Al4NP3 (R3m), on the lattice of Ga4NP3 by GGA-PBE -> second-order elastic constant C33 194.1 GPa, second-order elastic constant C44 41.81 GPa
F2 S1 Ti1 (P4/mmm), using the HfSF2 cell parameters by AM05 -> second-order elastic constant C33 160.0 GPa, second-order elastic constant C44 33.39 GPa, Poisson's ratio from the Hill-averaged bulk and shear moduli 0.162, longitudinal sound speed in the polycrystalline material 6.517 km s⁻¹, shear sound speed (polycrystalline) 4.139 km s⁻¹, elastic Debye temperature θD 495.3 K
trigonal Te (P3221) by r²SCAN -> second-order elastic constant C33 60.25 GPa, second-order elastic constant C44 23.95 GPa, Poisson's ratio from the Hill-averaged bulk and shear moduli 0.218, longitudinal sound speed in the polycrystalline material 2.320 km s⁻¹, shear sound speed (polycrystalline) 1.393 km s⁻¹, elastic Debye temperature θD 138.7 K; vs experiment: C33 = 71.7 GPa (single crystal), C44 = 32.7 GPa (single crystal), Poisson's ratio = 0.33 (hexagonal), longitudinal speed of sound = 2610 m/s (hexagonal, 293 K), transverse speed of sound = 1.41 km/s (polycrystal, 98% dense, ultrasonic pulse-echo), Debye temperature = 153 K (low temperature limit)
SnZrS2Se2 (P3m1) by PBE+D3(BJ) -> second-order elastic constant C33 37.57 GPa, second-order elastic constant C44 8.84 GPa, Poisson's ratio from the Hill-averaged bulk and shear moduli 0.247
Be1 Li1 P1 (P4/nmm) by WC -> second-order elastic constant C33 124.4 GPa, second-order elastic constant C44 43.78 GPa, Poisson's ratio from the Hill-averaged bulk and shear moduli 0.209, longitudinal sound speed in the polycrystalline material 8.020 km s⁻¹, shear sound speed (polycrystalline) 4.861 km s⁻¹, elastic Debye temperature θD 681.5 K
AlN (aluminium nitride) by GGA-PBE -> second-order elastic constant C33 349.3 GPa, second-order elastic constant C44 114.3 GPa, Poisson's ratio from the Hill-averaged bulk and shear moduli 0.233, hardness (Vickers, empirical estimate) 18.53 GPa, longitudinal sound speed in the polycrystalline material 10.49 km s⁻¹, shear sound speed (polycrystalline) 6.188 km s⁻¹; vs experiment: C33 = 388.5 GPa (single crystal, 300 K), C44 = 120 GPa (wurtzite, 300 K), Poisson's ratio = 0.24 (ceramic, 298 K, hot-pressed), Knoop hardness = 12 GPa (295 K), longitudinal speed of sound = 10400 m/s, or 10.4 km/s (single crystal, thickness extensional mode), transverse speed of sound = 6360 m/s, or 6.36 km/s
InGaAlAs3 (P3m1) by LDA -> second-order elastic constant C33 137.6 GPa, second-order elastic constant C44 33.01 GPa, Poisson's ratio from the Hill-averaged bulk and shear moduli 0.267, hardness (Vickers, empirical estimate) 5.664 GPa, longitudinal sound speed in the polycrystalline material 4.843 km s⁻¹, shear sound speed (polycrystalline) 2.730 km s⁻¹
Cu2GaInO4 (P-3m1) by r²SCAN -> second-order elastic constant C33 427.5 GPa, second-order elastic constant C44 24.37 GPa